1. rhombohedral NiCu<sub>2</sub>Al (R-3m): PBEsol lattice parameter a 2.609 Å, unit-cell parameter c 24.33 Å, mass per unit volume 7.394 g/cm3, mean distance to the closest neighbouring atom 2.506 Å
2. MnP-type nickel germanide, under biaxial strain of +1% in the (001) plane: PBEsol lattice parameter a 5.374 Å, b-axis lattice constant 3.473 Å, unit-cell parameter c 5.669 Å, mass per unit volume 8.243 g/cm3, mean distance to the closest neighbouring atom 2.330 Å, shortest Ni–neighbor distance in the first coordination shell 2.330 Å; vs experiment: NiGe (Pnma): a = 5.4, b = 3.45, c = 5.85 Å (powder, X-ray diffraction, on the paper's own axes)